Task: estimate the GGA-PBEsol result for FeCoPd [I4mm].
Answer: volume per atom 12.3 Å³ per atom

Task: estimate the r²SCAN result for ErNbMo2 [P2/m].
Answer: average DOS within approximately ±0.2 eV of the Fermi level 0.885 states/eV per atom, average v$_F$ 4.380 10⁵ m/s, spin polarization ratio near the Fermi energy -2.31 % and maximum local spin moment 2.958 Bohr magnetons

Q: What does GGA-PBEsol give for Ag$_4$CuAl$_5$ [P$\bar{6}$m2] (-2.25% strain applied along the [0001] axis)?
A: The average Poisson strain is 0.702 %.

Q: What does GGA-PBEsol give for Fe$_2$CoNi [Pmma] (+3% biaxial (010) strain at constant perpendicular cell length)?
A: The net magnetization is 1.87 μ_B/atom.

Q: What does SCAN give for TaPbS$_2$ [P6$_3$/mmc] (biaxial ε$_∥$ = -1.6%, (0001) plane) (remark: doubtful)?
A: The average DOS within approximately ±0.2 eV of the Fermi level is 0.357 states/eV per atom.

Q: What does GGA-PBEsol give for SnGeSi$_2$O$_8$ [P2/m] (biaxial ε$_∥$ = +0.75%, (001) plane)?
A: The calculated minimum direct band gap is 2.332 eV.

Q: What does DFT-LDA give for MnFe$_4$Co$_2$ [Fmm2] (biaxial ε$_∥$ = +1.6%, (001) plane)?
A: The net magnetization is 1.99 μ_B/atom.

Q: What does GGA-PBEsol give for In$_2$AlNAs$_2$ [P3m1]?
A: The enthalpy of formation is -0.22 eV/atom.

Task: estimate the GGA-PBE result for ordered PtS$_{0.5}$Se$_{1.5}$ [P2/m] (remark: doubtful: it includes the strain energy of another functional's geometry).
Answer: enthalpy of formation -0.34 eV/atom

Task: estimate the DFT-LDA result for TaMo$_5$N$_6$ [C2/m].
Answer: calculated band gap E$_g$ 0.00 eV

Task: estimate the GGA-PBEsol result for La$_2$TiFeO$_6$ [R$\bar{3}$] (biaxial ε$_∥$ = -1%, (0001) plane).
Answer: net magnetization 0.40 μ_B/atom

Q: What does GGA-PBEsol give for ScIn$_4$GaN$_6$ [C2/m] (biaxial ε$_∥$ = -2.4%, (001) plane)?
A: The effective mass of electrons is 0.12 m₀.

Task: estimate the PBE+U result for NaYMn$_3$O$_8$ [P3m1].
Answer: length of lattice vector a 5.805 angstrom and c 5.230 angstrom

Task: estimate the GFN1-xTB (tight binding) result for PbSi3C4 [P-43m].
Answer: volume per atom 12.4 Å³ per atom

Q: What does DFT-LDA give for spinel MgV$_2$O$_4$ (remark: not the ground state)?
A: The net magnetization is 0.52 μ_B/atom.

Q: What does r²SCAN give for Hf$_2$Fe$_4$SnC [P4/mmm] (lattice parameters set to Ti$_2$Fe$_4$SnC values) (remark: doubtful)?
A: The average DOS within approximately ±0.2 eV of the Fermi level is 0.080 states/eV per atom.

Task: estimate the DFT-LDA result for In2GaAlSb4 [Pm] (remark: doubtful: it includes the strain energy of another functional's geometry).
Answer: enthalpy of formation -0.13 eV/atom

Q: What does LAK give for NbPO$_5$ (niobium oxyphosphate) [C2/c]?
A: The effective mass of electrons is 0.94 m₀.

Task: estimate the optB88-vdW result for Rb$_3$Cl$_2$Br [P$\bar{3}$m1].
Answer: volume per atom 31.8 Å³ per atom

Task: estimate the r²SCAN result for TaV$_3$N$_4$ [R$\bar{3}$m] (under 1.5 GPa pressure).
Answer: length of lattice vector a 2.950 angstrom, c 29.05 angstrom, mass density 8.870 g/cm³, average nearest-neighbour interatomic distance 2.077 angstrom and average of the 6 shortest interatomic distances from the V site 2.066 angstrom

Q: What does vdW-DF2 give for beta-quartz silica (-0.5% strain applied along the [0001] axis)?
A: The calculated minimum direct band gap is 5.720 eV.
In experiments on unstrained SiO2 (P42/mnm), the optical gap is 8.75 eV (single crystal, 290 K, optical absorption threshold).

Q: What does GGA-PBEsol give for MnFeCo$_3$Ni$_3$ [R$\bar{3}$m] (+1.6% biaxial (0001) strain at constant perpendicular cell length)?
A: The average nearest-neighbour interatomic distance is 2.484 angstrom, the distance from iron to the closest atom in its first coordination shell is 2.484 angstrom and the distance from iron to the furthest atom in its first coordination sphere is 2.500 angstrom.

Q: What does rigid-ion Morse (force field) give for Mg4GeSiO8 [P3m1] (+0.8% uniaxial strain along [0001])?
A: The total energy per atom referenced to zero strain is 0.609 meV atom⁻¹ and the uniaxial normal stress (compression negative) is 2.201 GPa.

Q: What does GGA-PBE give for zincblende Si$_{0.5}$Ge$_{0.5}$?
A: The calculated band gap E$_g$ is 0.61 eV.
As measured, Si0.5Ge0.5 (alloy, amorphous) has an optical gap of 1.45 eV (film, hydrogenated a-Si,Ge:H, about 50 at.% Ge, glow discharge, Tauc plot).